DFT results

Compound; Space group; System; Method; Remark; Volume per atom [Å^3/atom]; observed
K3As; P63/mmc; -; PET-OMAD-S+D3(BJ) (machine-learned potential); -; 33.5; volume 36.99 Å³/atom (diffraction)
TiGe; P63/mmc, hexagonal; -; r²SCAN; -; 21.4; -
Au3As; Pm-3m, cubic; -; GGA-PBEsol; -; 17.6; -
LuLaO3; P3m1, trigonal; biaxially strained by +2% in the (0001) plane; PET-OMat-S (machine-learned potential); -; 15.0; -
SnSi2C3; Imm2, orthorhombic; -; GGA-PBE; -; 14.9; -
BiFeSrBaO6; F-43m, cubic; -; PET-OMat-S (machine-learned potential); not the ground state; 14.3; -
MgZnSiGeO6; R3; +1.5% biaxial strain in the (0001) plane; GGA-PBE; -; 9.9; -
In2TlNaC2; P-6m2, hexagonal; -; PET-MAD-S 1.6 (machine-learned potential); -; 20.3; -
NbYO4; P21/c, monoclinic; -1.2% uniaxial deformation along [001]; PET-OMAD-S (machine-learned potential); -; 12.9; unstrained NbYO4 (C2/c): volume 12.22 Å³/atom (diffraction)
Sr2AlTaO6; P4/mmm; -; GGA-PBE; -; 12.4; -
Sn5Li13; P-3m1, trigonal; at p = 6 GPa; SevenNet-0 (machine-learned potential); -; 15.7; Sn5Li13 (P-3m1) at ambient pressure: volume 18.20 Å³/atom (diffraction)
CsNiCl3-type CdCsBr3; -; +1% uniaxial deformation along [0001]; GGA-PBEsol; -; 33.9; unstrained CdCsBr3 (P63mc): volume 34.87 Å³/atom (293 K, diffraction)
NiCo; R-3m, rhombohedral; -; MEAM (force field); -; 11.0; -
Ni2Pd; Immm, orthorhombic; -; GGA-PBEsol; -; 11.9; -
SbBPAs; R3m, rhombohedral; -; MACE-MPA-0 (machine-learned potential); -; 20.4; -
Pb3Se2Te; C2/m, monoclinic; C2/m configuration; DFT-LDA; -; 28.7; -
B2 AlRu; -; at p = 3 GPa; GGA-PBE; -; 13.4; AlRu (Pm-3m) at ambient pressure: volume 13.39 Å³/atom (diffraction)
GaInSc2O6; P-6m2, hexagonal; -; rSCAN; -; 12.0; -
HfMoN2; P-3m1; -0.8% biaxial strain in the (11-20) plane; GGA-PBE; -; 10.9; -
ReNbSi; P-62m, hexagonal; -; WC; -; 14.8; -
Sn3Si4C3Ge4; R3m, rhombohedral; at p = 6 GPa; rVV10; -; 17.7; -
Ti4ZnPbC2; P-6m2; -2% uniaxial strain along [11-20]; GGA-PBE; -; 14.7; -
BiNdNaI; P4/mmm, tetragonal; -; GGA-PBE; doubtful: the run may have ended in a false, metastable or unconverged electronic or spin state; 35.2; -
WSnO5; Pmn21, orthorhombic; biaxially strained by -4.5% in the (010) plane; GGA-PBEsol; -; 13.1; -